Calculated properties

PbMgSSe(11-20) surface [P-6m2], 8.0 Å thick layer by HSE06 -> calculated E_g^dir 2.326 eV
AlCu3Ca4 [Pmm2] by r2SCAN -> unit-cell parameter a 4.200 Å, unit-cell edge length b 4.341 Å, unit-cell parameter c 10.90 Å
gamma-MoC [P-6m2], zirconium substituting for molybdenum (ZrMo), site fraction 1/18 by LDA (remark: doubtful: it includes the strain energy of another functional's geometry) -> substitution energy E_sub 0.85 eV
NbTiCN(110) surface [C2/m], 7.8 Å thick layer by vdW-DF3-opt1 -> calculated electronic band gap 0.00 eV
SnVTi(001) surface [I4/mmm], 14.3 Å thick layer by r2SCAN -> E_vac − E_F 4.07 eV
PtB(100) surface [I4/mmm], 7.6 Å thick layer by PBEsol -> E_vac − E_F 5.20 eV
Y2Pd2In [P4/mbm], (100) surface, 3.8 Å film by HSE06 -> E_vac − E_F 3.21 eV
MnRhPtAl [F-43m], (110) surface, 4.3 Å film by WC -> average DOS within approximately ±0.2 eV of the Fermi level 0.444 states/eV per atom, spin polarization near E_F 16.36 %, largest local magnetic moment (spin contribution) 3.777 Bohr magnetons
Ti4CuGa5 [P4/m] by PBEsol -> second-order elastic constant C33 185.1 GPa, second-order elastic constant C44 96.78 GPa, Poisson's ratio (Voigt–Reuss–Hill average) 0.268, polycrystalline longitudinal sound velocity 5.719 km s⁻¹, v_t (polycrystal) 3.219 km s⁻¹, Debye temperature from elastic wave velocities 434.4 K
Mn2Pt6Ni [Fmmm] by SOGGA (remark: not the ground state; doubtful: it includes the strain energy of another functional's geometry) -> ΔH_f -0.24 eV atom⁻¹
MoMg3O6 [R-3], neutral hydrogen interstitial (H_i), 40 atoms/cell by r2SCAN -> calculated largest gap near E_F 2.759 eV, calculated energy gap between occupied and unoccupied states 0.138 eV
Zr6NbRh5 [Immm], (001) surface, 20.6 Å film by HISS -> average DOS within approximately ±0.2 eV of the Fermi level 0.488 states/eV per atom
Zn4Ag4TaSc7 [I4/mmm], intermediate pair configuration by r2SCAN+SOC -> average DOS within approximately ±0.4 eV of the Fermi level 0.768 states/eV per atom
InCuS2(11-20) surface [R3m], 3.9 Å thick layer by r2SCAN+D4 -> valence band maximum below the vacuum level 5.60 eV; vs lab value: InCuS2 (I-42d): ionisation energy = 5.05 eV
Mo3N2 [R-3m] by PBEsol -> volume per atom 11.0 Å^3/atom
EuC2(100) surface [I4/mmm], 3.8 Å thick layer by HISS (remark: doubtful: it includes the strain energy of another functional's geometry) -> surface formation energy 0.69 J m-2
AlNi6Ti5 [Immm] by EAM (force field) (remark: doubtful: it relaxed to a cell whose proportions differ from the given one's by over 8%) -> bulk modulus B_0 120 GPa
HfTeH2(11-20) surface [R3m], 5.3 Å thick layer by MS0 -> surface formation energy 0.62 J m-2
MoVTaC2 [R3m] by PBEsol -> bulk modulus B_0 286 GPa
AlZr6As2 [P-62m] by HSE06 -> calculated electronic band gap 0.00 eV
SnPb4SeTe4 [R-3m] by PET-OMat-S (machine-learned potential) -> volume per atom 33.8 Å^3/atom
Zn4Sr2Ba [Immm] by PET-OMat-S (machine-learned potential) (remark: without LO-TO splitting) -> ω_max(Γ) 138 cm-1
Ir2Rh [Immm], (001) surface, 16.2 Å film by PET-OMAD-S (machine-learned potential) -> surface formation energy 3.34 J m-2
SnAg3 [I4/mmm] by r2SCAN+D3(BJ)-ATM -> ΔH_f 0.03 eV atom⁻¹; vs lab value: SnAg3 (Pmmn): formation enthalpy = -18.76 kJ/mol (298.15 K, solid-state EMF at 327-427 K)
MgCaBa3(001) surface [Cmcm], 12.5 Å thick layer by HSE06 -> E_vac − E_F 2.45 eV
IrB2 [Pmmn], (001) surface, 8.0 Å film by HSE12s (remark: doubtful: it includes the strain energy of another functional's geometry) -> surface formation energy 2.64 J m-2
CoTiSi4 [R-3m], nickel substituting for silicon (NiSi) (6-fold site), site fraction 1/16 by PBEsol -> substitution energy E_sub 0.84 eV
Ca2IrPdZn [Imm2], (100) surface, 4.2 Å film by r2SCAN -> mean NN distance 2.600 Å, separation of the film's two opposite outermost atomic planes 2.838 Å, separation of the closest pair of atoms 2.392 Å
SnSi3 [P3m1], neutral silicon vacancy defect (VSi) (site 4 of 9), 36-site supercell, μ_Si at the Si-rich limit by SOGGA11 (remark: doubtful: it includes the strain energy of another functional's geometry) -> E_form 3.05 eV
CdTlSb(010) surface [Pnma], 7.4 Å thick layer by PBEsol -> valence band maximum below the vacuum level 4.12 eV
SnPtO4 [C2/m], sheet, 2 layers by LDA -> E_vac − E_CBM 5.67 eV
KZrF5 [Immm] by PBEsol -> bulk modulus B_0 28 GPa